Formula & Space group & System & measured & Functional & Remark & Result \\
\hline
CoGeO3 & C2/c & - & a = 9.662, b = 8.993, c = 5.17 Å (monoclinic pyroxene, 300 K, powder XRD, on the paper's own axes) & HSE06 & - & lattice constant a 9.666 Å; lattice constant b 9.072 Å; lattice constant c 5.185 Å; density 5.356 g/cm³; mean distance to the nearest neighbour 1.802 Å; β of the conventional cell 101.6 ° \\
Sc₂MnRh₃ & Cmmm & (100) facet, 6.5 Å film & - & HSEsol & doubtful: it includes the strain energy of another functional's geometry & surface energy 2.05 J/m2 \\
chalcopyrite copper aluminum ditelluride & - & Ge_Cu, 1 in 8 & - & r²SCAN & - & lattice constant a 6.106 Å; lattice constant c 12.09 Å; mean distance from the doped site to its 4 nearest neighbours 2.874 Å; change in volume per atom 2.788 % \\
TaRhCo₄ & F4̄3m & Mo_Ta, 1 in 4 & - & optB86b-vdW & doubtful: it includes the strain energy of another functional's geometry & substitution energy 1.11 eV \\
Cu₃Sn & P6₃/mmc & Hf_Sn, 1 in 6 & - & GGA-PBEsol & - & density of states within about 0.4 eV of the Fermi level 0.312 states/eV per atom \\
BaSi2-type barium digermanide & - & Si_Ge (site 1 of 3), 1 in 32 & - & r²SCAN & - & substitution energy 0.30 eV \\
LaMn4Al8 & I4/mmm & - & a = 9.02, c = 5.16 Å (ThMn12 type) & GGA-PBEsol & not the ground state & lattice constant a 8.838 Å; lattice constant c 5.133 Å \\
ordered Mg₀.₅Zn₀.₅O & Pna2₁ & (100) facet, 11.3 Å film & Mg0.5Zn0.5O (alloy, P63mc): band gap 4.5 eV (film) & GGA-PBEsol & - & computed band gap 1.91 eV \\
Cu₂NiZnTe₄ & I4̄2m & Se_Te, 1 in 16 & - & MS0 & doubtful: it includes the strain energy of another functional's geometry & substitution energy -0.18 eV \\
Hf₂Nb₂C₃ & P1̄ & - & - & GGA-PBEsol & - & density of states within about 0.4 eV of the Fermi level 0.320 states/eV per atom \\
iron monoboride & P6̄m2 & - & FeB (Pnma): volume 8.23 Å³/atom (300 K, diffraction) & GGA-PBEsol & - & volume 8.0 Å³/atom \\
Mo6TlS8 & R-3 & - & - & rSCAN & - & density of states within about 0.4 eV of the Fermi level 0.592 states/eV per atom \\
BaSrRhGe & R3m & - & - & rev-vdW-DF2 & - & density of states within about 0.4 eV of the Fermi level 0.909 states/eV per atom \\
hexagonal rubidium hexafluorogermanate & P6₃mc & - & - & GAM & - & computed widest gap near the Fermi level 6.371 eV; computed gap between filled and empty levels 6.371 eV \\
Hg6SSe5 & P1 & Br substituting for Se (site 5 of 5), 1 in 10 & - & r2SCAN+SOC & doubtful: it includes the strain energy of another functional's geometry & substitution energy -0.11 eV \\
Mg₂YAu & Cmcm & (100) facet, 10.9 Å film & - & HSE06 & - & computed band gap 0.00 eV \\